Simulation summary

We ran LDA on Si2GeN4 (P2_1/m, no. 11) (+1% uniaxial strain along [100]) and found that its V/N is 11.0 Å^3/atom.
When ordered Cd0.8Zn0.2Se (I-4m2, no. 119) (-0.8% uniaxial strain along [001]) is calculated with r2SCAN, the a-axis length is 4.271 angstrom, the unit cell dimension c is 30.20 angstrom, the density ρ is 5.485 g cm⁻³, the mean nearest-neighbour (NN) spacing is 2.601 angstrom, the shortest Zn–X distance (X in the first shell) is 2.493 angstrom and the maximum first-shell Zn–neighbour separation r_max is 2.493 angstrom.
When calcium difluoride (CaF2) (P4_2/mnm, no. 136) is calculated with PBE+D4, the V/N is 16.5 Å^3/atom. As measured, CaF2 (Fm-3m) has a volume of 13.50 Å³/atom (100 K, diffraction).
When NaSnN (sodium tin nitride) (P6_3mc, no. 186) is calculated with PBEsol, the V/N is 17.3 Å^3/atom. As measured, NaSnN (P63mc) has a volume of 17.44 Å³/atom (220 K, diffraction).
When an ultrathin sheet of germanium(II) selenide (GeSe) (on the lattice of SnSe) is calculated with RPBE, the computed Eg^dir is 1.618 eV.
We ran PBE on HfZrC2 (R-3m) and found that its V/N is 12.8 Å^3/atom.
When ordered Zr0.5Ti0.5S2 (P4/nbm, no. 125) is calculated with GLLB-SC (remark: doubtful), the directional harmonic mean hole mass ⟨1/mh*⟩⁻¹ is 1.635 m0.
We ran PBEsol on Cd2Zn2Se3Te (Cm) (-3% biaxial strain in the (001) plane) and found that its V/N is 25.6 Å^3/atom.
We ran SevenNet-0 (machine-learned potential) on manganese monotelluride (MnTe) (Fm-3m, no. 225) and found that its V/N is 23.9 Å^3/atom. Experiment gives MnTe (P63/mmc) a volume of 25.20 Å³/atom (diffraction).
When an ultrathin sheet of indium(II) sulfide (InS) (+1.6% biaxial strain in its plane) is calculated with PET-OMat-S (machine-learned potential), the strain energy Es is 3.850 meV atom⁻¹ and the avg. in-plane σ2D (tension > 0) is 1.123 N/m.
When SrSi6N8 (Imm2, no. 44) (-4.5% uniaxial strain along [001]) is calculated with PET-OMat-S (machine-learned potential), the V/N is 11.7 Å^3/atom. Measurements on unstrained SrSi6N8 (Imm2) find a volume of 11.64 Å³/atom (diffraction).
We ran PBEsol on LiFeF3 (lithium iron fluoride) (Cmc2_1, no. 36) (+2.4% biaxial strain in the (001) plane) and found that its maximum site-projected spin moment is 3.507 μB.